Simulation summary

Calculations on BaZr(BO3)2 [R-3m] with r2SCANh yield a calculated band gap of 5.4 eV.
With hybrid DFT (HSE06), we obtain for Lu2MgSe4 [Fd-3m] a calculated band gap of 2.3 eV.
Calculations on SrGeOSe2 [#19] with hybrid DFT (HSE06) yield a calculated band gap of 3.4 eV. Measurements on SrGeOSe2 (P212121) find a band gap of 3.16 eV (UV-vis diffuse reflectance).
With hybrid DFT (HSE06), we obtain for K2CuFeF6 [I4/mmm] a calculated band gap of 0.0 eV.
Calculations on PdSnF6 [R-3] with hybrid DFT (HSE06) yield a calculated band gap of 4.1 eV.
Calculations on LiIrPb [#62] with DFT (r2SCAN) yield a calculated band gap of 0.0 eV.
With DFT (r2SCAN), we obtain for Cs2CrTe2 [#132] a calculated band gap of 0.0 eV.
Calculations on RbKAu2Te2 [#164] with HSE06 with spin-orbit coupling yield a calculated band gap of 0.0 eV.
With hybrid DFT (HSE06), we obtain for Rb2Fe4Se3S3 [#6] a calculated band gap of 2.3 eV.
With hybrid DFT (HSE06), we obtain for potassium calcium carbonate fluoride [#187] a calculated band gap of 6.2 eV.
With r2SCANh, we obtain for ordered Ba0.2Ca0.8S [#12] a calculated band gap of 3.3 eV.
With DFT (r2SCAN), we obtain for cerium(III) oxyfluoride [#129] a calculated band gap of 0.3 eV.
With GW (G0W0@HSE06), we obtain for NaBa2VO4(O2) [#140] a calculated band gap of 4.9 eV.
With DFT (r2SCAN), we obtain for RbLa2CuS4 [#63] a calculated band gap of 1.3 eV.
Calculations on RaCuScSe3 [#63] with hybrid DFT (HSE06) yield a calculated band gap of 1.5 eV.
Calculations on TlBi2O4Br [P4/mmm] with DD-RSH-CAM with spin-orbit coupling yield a calculated band gap of 2.5 eV.
Calculations on PtSbP [P213] with DFT-PBE yield a calculated band gap of 0.2 eV.
With DFT (r2SCAN), we obtain for PaN2 [P21/c] a calculated band gap of 1.3 eV.
Calculations on Cs5Ag2F8 [Immm] with DFT-PBE yield a calculated band gap of 0.7 eV.
Calculations on RbMn2Zn2As3 [#99] with hybrid DFT (HSE06) yield a calculated band gap of 1.0 eV.
With GW (G0W0@r2SCAN), we obtain for rhombohedral aluminium carbide a calculated band gap of 2.4 eV. Experiment gives it a band gap of 2.0 eV (approximate value).
With DD-r2SCANH with spin-orbit coupling, we obtain for LiAuC2 [#187] a calculated band gap of 2.4 eV.
Calculations on Lu3Hf3TaO13 [#146] with r2SCANh yield a calculated band gap of 5.1 eV.
With hybrid DFT (HSE06), we obtain for Tl3PaTe4 [I-43m] a calculated band gap of 0.7 eV.
Calculations on La2Au2Sn [#127] with DFT (r2SCAN) yield a calculated band gap of 0.0 eV.
With HSEsol, we obtain for chalcopyrite copper gallium disulfide [#122] a calculated band gap of 2.2 eV. Measurements on CuGaS2 (I-42d) find a band gap of 2.5 eV (chalcopyrite).
Calculations on Ag2SrGeO4 [#23] with hybrid DFT (HSE06) yield a calculated band gap of 1.1 eV.
With hybrid DFT (HSE06), we obtain for Cs2NbSBr5 [#107] a calculated band gap of 2.5 eV.
Calculations on FeNiBe2Si [I4mm] with DFT (r2SCAN) yield a calculated band gap of 0.0 eV.
Calculations on PdPoF4 [#5] with r2SCAN+rVV10 yield a calculated band gap of 1.0 eV.
Calculations on ScTeI [#156] with hybrid DFT (HSE06) yield a calculated band gap of 2.1 eV.
Calculations on ScZrBr4F2 [#65] with hybrid DFT (HSE06) yield a calculated band gap of 1.3 eV.